r2SCAN meta-GGA run on InZn2AgSc4 [R-3m], Ga_Zn defect, 1 in every 8 substituted finished: unit-cell parameter a = 4.829 Å, c-axis length = 23.67 Å, mean dopant–neighbour distance over the 14 closest atoms = 3.161 Å, ΔV/V (per-atom volumes) = 0.048 %
r2SCAN+rVV10 run on Te4O9 [R-3], Sn_Te defect (4-fold site), 1 in every 8 substituted finished: unit-cell parameter a = 9.333 Å, mean dopant–neighbour distance over the 4 closest atoms = 2.009 Å, ΔV/V (per-atom volumes) = -0.756 %
r2SCAN meta-GGA run on PbGeSi2C2Sn2 [C2] finished: unit-cell parameter a = 7.742 Å, cell parameter along the b axis = 10.57 Å, c-axis length = 5.303 Å, density ρ = 6.379 g/cm3, average nearest-neighbour interatomic distance = 2.169 Å, average distance from Ge to its 4 nearest neighbors = 2.564 Å
DFT (PBEsol) run on FeSr2AsO6 [I4/m], Mn_Fe defect, 1 in every 4 substituted (remark: not the ground state) finished: unit-cell parameter a = 5.395 Å, c-axis length = 7.777 Å, mean dopant–neighbour distance over the 6 closest atoms = 1.979 Å, ΔV/V (per-atom volumes) = -0.239 %
DFT (PBEsol) run on PrKTe4 [P4/nbm] finished: unit-cell parameter a = 6.792 Å, c-axis length = 8.830 Å, density ρ = 5.629 g/cm3, average nearest-neighbour interatomic distance = 3.016 Å, separation of the closest pair of atoms = 2.815 Å [measured: a = 6.919 Å]
r2SCAN meta-GGA run on PtBa6Sb2 [P31m], As_Sb defect, 1 in every 6 substituted finished: unit-cell parameter a = 9.080 Å, c-axis length = 4.960 Å, mean dopant–neighbour distance over the 9 closest atoms = 3.553 Å, ΔV/V (per-atom volumes) = -1.454 %
r2SCAN meta-GGA run on La8As3PSe4 [R-3m] finished: unit-cell parameter a = 8.663 Å, c-axis length = 21.37 Å
r2SCAN meta-GGA run on AlB2P3 [P3m1], Si_B defect (site 4 of 4), x_Si = 8.33% finished: unit-cell parameter a = 3.416 Å, c-axis length = 17.48 Å, mean dopant–neighbour distance over the 4 closest atoms = 2.267 Å, ΔV/V (per-atom volumes) = 2.446 %
r2SCAN meta-GGA run on Co5Rh3Ru4 [P3m1], Pd_Ru defect (site 1 of 4), x_Pd = 8.33% finished: unit-cell parameter a = 2.648 Å, c-axis length = 25.04 Å, mean dopant–neighbour distance over the 12 closest atoms = 2.646 Å, ΔV/V (per-atom volumes) = 0.337 %
r2SCAN meta-GGA run on Sc2GeTe4 [C2/m], Al_Ge defect, 1 in every 5 substituted finished: unit-cell parameter a = 15.40 Å, cell parameter along the b axis = 4.143 Å, c-axis length = 7.253 Å, mean dopant–neighbour distance over the 6 closest atoms = 2.913 Å, ΔV/V (per-atom volumes) = -1.440 %
rVV10 run on 1T-HfTe2 [P-3m1], Rh_Hf defect, 1 in every 9 substituted finished: unit-cell parameter a = 3.986 Å, c-axis length = 6.738 Å, mean dopant–neighbour distance over the 6 closest atoms = 2.793 Å, ΔV/V (per-atom volumes) = -1.540 %
r2SCAN meta-GGA run on Fe9O10 [P-1] (remark: not the ground state) finished: unit-cell parameter a = 5.125 Å, cell parameter along the b axis = 6.013 Å, c-axis length = 6.767 Å
r2SCAN meta-GGA run on Pd4Ag5 [C2/m], Cu substituting for Pd (next to 8 Ag and 4 Pd), 1 in 16 finished: unit-cell parameter a = 8.874 Å, cell parameter along the b axis = 4.026 Å, c-axis length = 8.470 Å, mean dopant–neighbour distance over the 12 closest atoms = 2.799 Å, ΔV/V (per-atom volumes) = -0.523 %
r2SCAN meta-GGA run on Si5C [P-3m1] finished: unit-cell parameter a = 3.600 Å, c-axis length = 17.90 Å
r2SCAN meta-GGA run on LaNa2KCl6 [R3], Pb_Na defect (site 1 of 2), 1 in every 6 substituted finished: unit-cell parameter a = 7.438 Å, c-axis length = 18.85 Å, mean dopant–neighbour distance over the 6 closest atoms = 3.400 Å, ΔV/V (per-atom volumes) = 2.397 %
r2SCAN meta-GGA run on Au2Nb [I4/mmm], Hf_Nb defect, 1 in every 9 substituted finished: unit-cell parameter a = 2.952 Å, c-axis length = 12.13 Å, mean dopant–neighbour distance over the 12 closest atoms = 2.922 Å, ΔV/V (per-atom volumes) = 0.795 %